Compound	Symmetry	System	observed	Functional	Remark	Result
Br3 Ge2 I3 Na2	Pmmm	under 1.5 GPa	-	DFT (PBE)	-	a-axis lattice constant 5.328 angstrom; length of lattice vector b 5.581 angstrom; unit-cell parameter c 11.70 angstrom; ρ_calc 3.874 g/cc; average nearest-neighbor distance ⟨dNN⟩ 2.959 angstrom; average distance from the Na site to its 12 nearest neighbors 3.957 angstrom
Ge1 Pt4 Si3	Cmc2_1	+0.5% equibiaxial strain in (001)	-	r2SCAN meta-GGA	-	a-axis lattice constant 7.315 angstrom; length of lattice vector b 12.08 angstrom; unit-cell parameter c 5.625 angstrom; ρ_calc 12.53 g/cc; average nearest-neighbor distance ⟨dNN⟩ 2.428 angstrom; distance from platinum to the closest atom in its first coordination shell 2.410 angstrom
Ge5 Na1	P-42_1m	+2% strain applied along the [110] axis	-	r2SCAN meta-GGA	-	a-axis lattice constant 5.670 angstrom; unit-cell parameter c 7.820 angstrom; ρ_calc 5.101 g/cc; average nearest-neighbor distance ⟨dNN⟩ 2.551 angstrom; distance from sodium to the closest atom in its first coordination shell 2.759 angstrom; maximum first-shell bond length around sodium 3.275 angstrom
O3 Pb1 Ti1	R3m	-1% strain applied along the [0001] axis	unstrained O3 Pb1 Ti1 (tetragonal, P4mm): density = 7.94 g/cm³ (calculated from crystal structure)	DFT (PBEsol)	-	a-axis lattice constant 5.571 angstrom; unit-cell parameter c 6.828 angstrom; ρ_calc 8.227 g/cc; average nearest-neighbor distance ⟨dNN⟩ 1.999 angstrom; distance from oxygen to the closest atom in its first coordination shell 1.870 angstrom; maximum first-shell bond length around oxygen 2.089 angstrom
Sb4 Se1 Te5	Cm	under 1 GPa	-	r2SCAN+D3(BJ)	-	a-axis lattice constant 15.11 angstrom; length of lattice vector b 4.187 angstrom; unit-cell parameter c 9.814 angstrom; ρ_calc 6.466 g/cc; average nearest-neighbor distance ⟨dNN⟩ 2.810 angstrom; distance from antimony to the closest atom in its first coordination shell 2.624 angstrom
Zn2InAl3O8	R-3m	-	-	r2SCAN meta-GGA	-	a-axis lattice constant 5.787 angstrom; unit-cell parameter c 14.83 angstrom; ρ_calc 5.264 g/cc; average nearest-neighbor distance ⟨dNN⟩ 1.943 angstrom
Hf1 N3 Zr2	P-3m1	+1.5% strain applied along the [0001] axis	-	DFT (PBE)	-	a-axis lattice constant 3.219 angstrom; unit-cell parameter c 8.060 angstrom; ρ_calc 9.250 g/cc; average nearest-neighbor distance ⟨dNN⟩ 2.275 angstrom; distance from zirconium to the closest atom in its first coordination shell 2.291 angstrom; maximum first-shell bond length around zirconium 2.330 angstrom
Nb1 Ru1	P4/mmm	-	a = 3.053, c = 3.408 Å (diffraction)	DFT (PBEsol)	doubtful: the k-mesh, or the interpolation on it, may be too coarse	a-axis lattice constant 3.041 angstrom; unit-cell parameter c 3.348 angstrom
Co4 Eu2 Ge1 Si3	P4mm	-	-	PBE+U	-	a-axis lattice constant 3.950 angstrom; unit-cell parameter c 10.42 angstrom
SnSiO4	C2/m	+1% biaxial strain in the (100) plane	-	DFT (PBEsol)	-	a-axis lattice constant 12.11 angstrom; length of lattice vector b 5.864 angstrom; unit-cell parameter c 8.213 angstrom; ρ_calc 2.999 g/cc; average nearest-neighbor distance ⟨dNN⟩ 1.697 angstrom; distance from tin to the closest atom in its first coordination shell 1.912 angstrom
GeSi2C2Sn	Cm	+1.5% biaxial strain in the (100) plane	-	DFT (PBE)	-	a-axis lattice constant 11.49 angstrom; length of lattice vector b 3.537 angstrom; unit-cell parameter c 5.178 angstrom; ρ_calc 4.730 g/cc; average nearest-neighbor distance ⟨dNN⟩ 2.047 angstrom; distance from silicon to the closest atom in its first coordination shell 1.911 angstrom
N4 Ta3 Zr1	R-3m	under 2 GPa	-	DFT (PBE)	-	a-axis lattice constant 3.148 angstrom; unit-cell parameter c 30.74 angstrom; ρ_calc 13.03 g/cc; average nearest-neighbor distance ⟨dNN⟩ 2.206 angstrom
θ-TaN	-	-	a = 2.938, c = 2.883 Å (diffraction); TaN (hexagonal, P-62m): density = 14.36 g/cm³ (theoretical (X-ray) density)	DFT (PBEsol)	-	a-axis lattice constant 2.926 angstrom; unit-cell parameter c 2.873 angstrom; ρ_calc 15.19 g/cc; average nearest-neighbor distance ⟨dNN⟩ 2.218 angstrom; distance from tantalum to the closest atom in its first coordination shell 2.218 angstrom; maximum first-shell bond length around tantalum 2.218 angstrom
Ge1 Nb2 Ni3	P6_3/mmc	-	-	DFT (PBE)	-	a-axis lattice constant 4.905 angstrom; unit-cell parameter c 7.815 angstrom
Ga1 In1 O5 Sn1	P2/m	-1.5% equibiaxial strain in (001)	-	DFT (PBE)	-	a-axis lattice constant 10.90 angstrom; length of lattice vector b 3.210 angstrom; unit-cell parameter c 12.19 angstrom; ρ_calc 6.038 g/cc; average nearest-neighbor distance ⟨dNN⟩ 1.966 angstrom; distance from tin to the closest atom in its first coordination shell 2.011 angstrom
alpha-quartz SiO2	P3_221	-2.4% equibiaxial strain in (0001)	unstrained SiO2 (P3221): a = 4.914, c = 5.405 Å (298 K, X-ray diffraction); unstrained SiO2 (β-quartz (low-temperature form, trigonal), P3121): density = 2.65 g/cm³ (293 K)	DFT (PBE)	-	a-axis lattice constant 4.909 angstrom; unit-cell parameter c 5.544 angstrom; ρ_calc 2.587 g/cc; average nearest-neighbor distance ⟨dNN⟩ 1.624 angstrom; distance from silicon to the closest atom in its first coordination shell 1.624 angstrom; maximum first-shell bond length around silicon 1.629 angstrom
Ge3 Si1	C2/m	+3% strain applied along the [001] axis	-	DFT-LDA	-	a-axis lattice constant 12.97 angstrom; length of lattice vector b 3.906 angstrom; unit-cell parameter c 7.010 angstrom; ρ_calc 4.669 g/cc; average nearest-neighbor distance ⟨dNN⟩ 2.406 angstrom; distance from silicon to the closest atom in its first coordination shell 2.377 angstrom
Au1 Cu1 Ge1 Pd1	F-43m	under 5 GPa	-	DFT (PBEsol)	-	a-axis lattice constant 6.154 angstrom; ρ_calc 12.53 g/cc; average nearest-neighbor distance ⟨dNN⟩ 2.665 angstrom; average distance from the Ge site to its 8 nearest neighbors 2.665 angstrom
Al6 Ti1 W1	P4/mmm	-	-	r2SCAN meta-GGA	-	a-axis lattice constant 3.798 angstrom; unit-cell parameter c 8.393 angstrom; ρ_calc 5.398 g/cc; average nearest-neighbor distance ⟨dNN⟩ 2.686 angstrom
Mo1 P1	P-6m2	-	a = 3.226 Å (WC-type hexagonal, single crystal, 300 K, single-crystal X-ray diffraction), density = 7.34 g/cm³	DFT (PBE)	-	a-axis lattice constant 3.243 angstrom; unit-cell parameter c 3.196 angstrom; ρ_calc 7.240 g/cc; average nearest-neighbor distance ⟨dNN⟩ 2.462 angstrom; distance from phosphorus to the closest atom in its first coordination shell 2.462 angstrom; maximum first-shell bond length around phosphorus 2.462 angstrom
Ag2 Al3 Co1	P3m1	magnetic ordering: ferromagnetic	-	DFT (PBEsol)	-	a-axis lattice constant 2.842 angstrom; unit-cell parameter c 12.88 angstrom; ρ_calc 6.554 g/cc; average nearest-neighbor distance ⟨dNN⟩ 2.633 angstrom
Pt3PdSi4	Pm	+3.6% biaxial strain in the (100) plane	-	DFT (PBEsol)	-	a-axis lattice constant 5.399 angstrom; length of lattice vector b 3.695 angstrom; unit-cell parameter c 6.173 angstrom; ρ_calc 10.84 g/cc; average nearest-neighbor distance ⟨dNN⟩ 2.425 angstrom; distance from palladium to the closest atom in its first coordination shell 2.420 angstrom
NaLiSn4As4	P2/m	-	-	r2SCAN meta-GGA	-	a-axis lattice constant 6.970 angstrom; length of lattice vector b 3.997 angstrom; unit-cell parameter c 9.228 angstrom; ρ_calc 5.344 g/cc; average nearest-neighbor distance ⟨dNN⟩ 2.741 angstrom; conventional unit-cell parameter β 103.5 deg
As3 Fe4 Li4 P1	Amm2	-	-	DFT (PBEsol)	-	a-axis lattice constant 3.711 angstrom; length of lattice vector b 7.420 angstrom; unit-cell parameter c 12.02 angstrom; ρ_calc 5.086 g/cc; average nearest-neighbor distance ⟨dNN⟩ 2.383 angstrom
Al4S3Se3	P2/m	-1.5% uniaxial strain along [100]	-	PBE+D3(BJ)	-	a-axis lattice constant 6.066 angstrom; length of lattice vector b 3.574 angstrom; unit-cell parameter c 9.033 angstrom; ρ_calc 3.741 g/cc; average nearest-neighbor distance ⟨dNN⟩ 2.386 angstrom; distance from selenium to the closest atom in its first coordination shell 2.430 angstrom
Ge2 Na3 O7 V1	P6_3/mmc	-	-	PBE+U	-	a-axis lattice constant 5.641 angstrom; unit-cell parameter c 14.20 angstrom
Al2 As3 Ga2 Sb1	Amm2	-	-	DFT (PBEsol)	-	a-axis lattice constant 4.091 angstrom; length of lattice vector b 8.191 angstrom; unit-cell parameter c 11.57 angstrom; ρ_calc 4.625 g/cc; average nearest-neighbor distance ⟨dNN⟩ 2.479 angstrom; distance from antimony to the closest atom in its first coordination shell 2.585 angstrom
Ba3Sr3Mn2N6	P-6	-	-	DFT (PBEsol)	-	a-axis lattice constant 7.912 angstrom; unit-cell parameter c 5.318 angstrom; ρ_calc 5.004 g/cc; average nearest-neighbor distance ⟨dNN⟩ 2.135 angstrom; distance from manganese to the closest atom in its first coordination shell 1.702 angstrom; maximum first-shell bond length around manganese 1.717 angstrom
defect chalcopyrite CdAl2Te4	I-4	+3% equibiaxial strain in (001)	unstrained CdAl2Te4 (defect chalcopyrite, I-4): a = 6.011, c = 12.21 Å (298 K, structure assignment uncertain), density = 5.1 g/cm³ (structure assignment uncertain)	DFT-LDA	-	a-axis lattice constant 6.223 angstrom; unit-cell parameter c 11.28 angstrom; ρ_calc 5.145 g/cc; average nearest-neighbor distance ⟨dNN⟩ 2.643 angstrom; distance from aluminum to the closest atom in its first coordination shell 2.618 angstrom; maximum first-shell bond length around aluminum 2.621 angstrom
Cr2MnSbO6	R3	-	-	PBE+U	-	a-axis lattice constant 5.297 angstrom; unit-cell parameter c 14.33 angstrom
Al1 B1 N2	P3m1	-0.8% equibiaxial strain in (0001)	-	DFT (PBEsol)	-	a-axis lattice constant 2.828 angstrom; unit-cell parameter c 4.683 angstrom; ρ_calc 3.369 g/cc; average nearest-neighbor distance ⟨dNN⟩ 1.637 angstrom; distance from aluminum to the closest atom in its first coordination shell 1.795 angstrom; maximum first-shell bond length around aluminum 1.891 angstrom
Sb1 Sn1	Pmna	-	Sb1 Sn1 (B1, Fm-3m): density = 6.94 g/cm³	DFT (PBEsol)	-	a-axis lattice constant 6.002 angstrom; length of lattice vector b 11.76 angstrom; unit-cell parameter c 3.131 angstrom; ρ_calc 7.230 g/cc; average nearest-neighbor distance ⟨dNN⟩ 3.060 angstrom; distance from tin to the closest atom in its first coordination shell 3.039 angstrom